Calculated properties

Ga2SnTe in I-42d, holes by r2SCAN+SOC (remark: The undoped crystal's own electrons and holes change the coefficient by 10 μV/K or more up to 10¹⁹ per cm³ at 600 K and up to 10¹⁹ at 900 K, and the second set's often at heavier doping and lower temperature too. Those values, of which some even have their sign reversed, hang on the gap, and on giving electrons and holes the same relaxation time. r2SCAN usually makes a gap too narrow. HSE06 gives these bands a gap of 0.56 eV) -> Seebeck coefficient at 900 K (doping 1e+18 per cm³) -136 μV/K, Seebeck coefficient at 900 K (doping 1e+19 per cm³) 195 μV/K, Seebeck coefficient at 900 K (doping 1e+20 per cm³) 211 μV/K, Seebeck coefficient at 900 K (doping 1e+21 per cm³) 93 μV/K
CaO<sub>4</sub>Rh<sub>2</sub> in Pnma, no. 62, T = 300 K by r2SCAN -> median speed (heat carriers along the worst direction) 2.5 km/s, median lifetime (heat carriers along the worst direction) 10 ps
CaMg5Se6 in C2/m, electrons by r2SCAN+SOC -> Seebeck coefficient at 900 K (doping 1e+18 per cm³) -603 μV/K, Seebeck coefficient at 900 K (doping 1e+19 per cm³) -406 μV/K, Seebeck coefficient at 900 K (doping 1e+20 per cm³) -219 μV/K, Seebeck coefficient at 900 K (doping 1e+21 per cm³) -78 μV/K
Li<sub>3</sub>PS<sub>4</sub> in Pmn2<sub>1</sub>, no. 31 by r2SCAN -> powder d 3.95 pm/V, largest d with pump and harmonic polarised alike 5.86 pm/V, Miller ratio 0.168 pm/V
CuC3N3H4Cl in P-1 by r2SCAN+rVV10 (remark: without LO-TO splitting) -> top optical phonon 3259 cm⁻¹
CoFS in P2/m, no. 10 by r2SCAN -> rms displacement at 298 K (F, a) 0.097 Å, rms displacement at 298 K (F, b) 0.097 Å, rms displacement at 298 K (F, c) 0.096 Å
GeMn<sub>4</sub>Se<sub>8</sub> in F-43m, no. 216, T = 300 K by r2SCAN -> median free path (heat carriers) 26 nm, median speed (heat carriers) 1.7 km/s, median lifetime (heat carriers) 14 ps
C<sub>14</sub>H<sub>14</sub>CoN<sub>2</sub>O<sub>8</sub> in P-1, no. 2 by r2SCAN+rVV10 -> mean on site force constant (N) 804 N/m, mean on site force constant (H) 234 N/m, mean on site force constant (Co) 193 N/m, mean on site force constant (C) 808 N/m, mean on site force constant (O) 411 N/m
CaPtSi in P2<sub>1</sub>3, no. 198 by r2SCAN -> resistivity at 300 K 27 μΩ cm
Cu<sub>6</sub>La<sub>4</sub>MnS<sub>10</sub> in P-1, no. 2, T = 300 K by r2SCAN -> frequency below which heat is carried (50%) 34 cm-1, frequency below which heat is carried (90%) 101 cm-1
10H-CSi in P3m1, no. 156 by r2SCAN (remark: without LO-TO splitting) -> top optical phonon 965 cm⁻¹ [expt.: CSi (3-layer polytype, F-43m): highest zone-centre phonon 795 cm⁻¹ (Raman)]
Ca<sub>2</sub>P<sub>3</sub>Zn<sub>2</sub> in C2/m, no. 12 by r2SCAN (remark: without LO-TO splitting) -> top optical phonon 423 cm⁻¹
4H-ZnS in P63mc, at 600 K by r2SCAN -> frequency below which heat is carried (50%) 51 cm-1, frequency below which heat is carried (90%) 108 cm-1
FeBr<sub>2</sub>·4H<sub>2</sub>O in P2<sub>1</sub>/c, no. 14 by r2SCAN+U+rVV10 -> rms displacement along one axis at 298 K (Fe) 0.139 Å, rms displacement along one axis at 298 K (O) 0.175 Å, rms displacement along one axis at 298 K (H) 0.226 Å, rms displacement along one axis at 298 K (Br) 0.154 Å
Cl<sub>6</sub>Eu<sub>4</sub>O in P6<sub>3</sub>mc, no. 186 by r2SCAN+rVV10 -> vibrational free energy (50 K) 27 meV/atom, vibrational free energy (100 K) 22 meV/atom, vibrational free energy (200 K) -1 meV/atom, vibrational free energy (298 K) -36 meV/atom, vibrational free energy (600 K) -184 meV/atom, vibrational free energy (1000 K) -439 meV/atom
CsBrO3 in R3m by r2SCAN -> static permittivity 6